L12 ZrAl3 (space group Pm-3m) by PW91 => volume per atom 17.4 Å³ per atom [expt.: ZrAl3 (I4/mmm): volume 17.26 Å³/atom (diffraction)]
rhombohedral As1 B2 Sb1 (space group R3m), at p = 8 GPa by PET-OMat-S (machine-learned potential) => average κL at 300 K 306.3 W m⁻¹ K⁻¹, κL perpendicular to c at 300 K 352.2 W m⁻¹ K⁻¹, lattice thermal conductivity κL along c at 300 K 214.5 W m⁻¹ K⁻¹, mean κ_lat of the monoisotopic crystal at T = 300 K 370.0 W m⁻¹ K⁻¹
ScAlN2 (space group P-4m2), -2.4% biaxial strain in the (001) plane, other dimensions held by PET-MAD-S 1.6+D3(BJ) (machine-learned potential) (remark: without LO-TO splitting) => highest phonon wavenumber at q = 0 (without LO–TO splitting) 737 1/cm
Heusler TiCu2Al by PET-OMAD-S (machine-learned potential) => volume per atom 13.2 Å³ per atom [expt.: volume 13.66 Å³/atom (diffraction)]
wurtzite BP (space group P6_3mc) by DFT (PBEsol) => shear modulus (VRH average) 164.0 GPa, VRH-averaged elastic modulus E 372.2 GPa, relative energy vs. the sphalerite-type polymorph 9.46 meV per atom, ν_VRH 0.135, estimated Vickers hardness (empirical correlation) 24.77 GPa [expt.: BP (F-43m): shear modulus 136 GPa, Young's modulus 324 GPa, Poisson's ratio 0.19; BP (cubic, F-43m): Knoop hardness 3200 kgf/mm² (298 K)]
rutile PtO2 by PET-OMAD-S (machine-learned potential) => volume per atom 10.8 Å³ per atom
2H-SiC (space group P63mc), at 5 GPa by DFT (PBE) => computed min. direct gap 4.047 eV [expt.: SiC (cubic, F-43m) at ambient pressure: smallest direct gap 6.0 eV (300 K)]
NaCl-type SrS by DFT (PBEsol) => ν_VRH 0.233, speed of sound (longitudinal, polycrystalline) 5.166 km/s, polycrystalline transverse sound velocity 3.049 km/s, Debye temperature ΘD from the average sound velocity 336.5 K
cubic Ge1 O2 (space group Fm-3m) by DFT-LDA (remark: doubtful: it includes the strain energy of another functional's geometry) => total energy with respect to the rutile-type structure 673.6 meV per atom
Rb (space group Im-3m), +1.6% biaxial strain in the (001) plane by DFT-LDA => computed band gap 0.00 eV [expt.: unstrained Rb (Im-3m): band gap 0 eV (a metal, no gap)]
D022 VAl3 (space group I4/mmm), -2.4% axial strain along [110] at fixed cross-section by r2SCAN meta-GGA (remark: without LO-TO splitting) => highest phonon wavenumber at q = 0 (without LO–TO splitting) 445 1/cm
cubic Te1 Zn1 (space group F-43m), +1% strain applied along the [111] axis by PBEsol on HSE06 bands + spin-orbit coupling => electron mobility averaged over all directions at 300 K 1410 cm2/V·s, electron mobility along the stress direction at 300 K 1441 cm2/V·s, average electron mobility perpendicular to the stress at 300 K 1394 cm2/V·s, isotropically averaged hole mobility (T = 300 K) 193.3 cm2/V·s, μh along the stress axis at 300 K 112.9 cm2/V·s, average μh normal to the stress axis at 300 K 233.6 cm2/V·s [expt.: Te1 Zn1 (F-43m): hole mobility 0.01 m²/(V s) (300 K, p-type); unstrained Te1 Zn1 (F-43m): electron mobility 0.033 m²/(V s) (298 K)]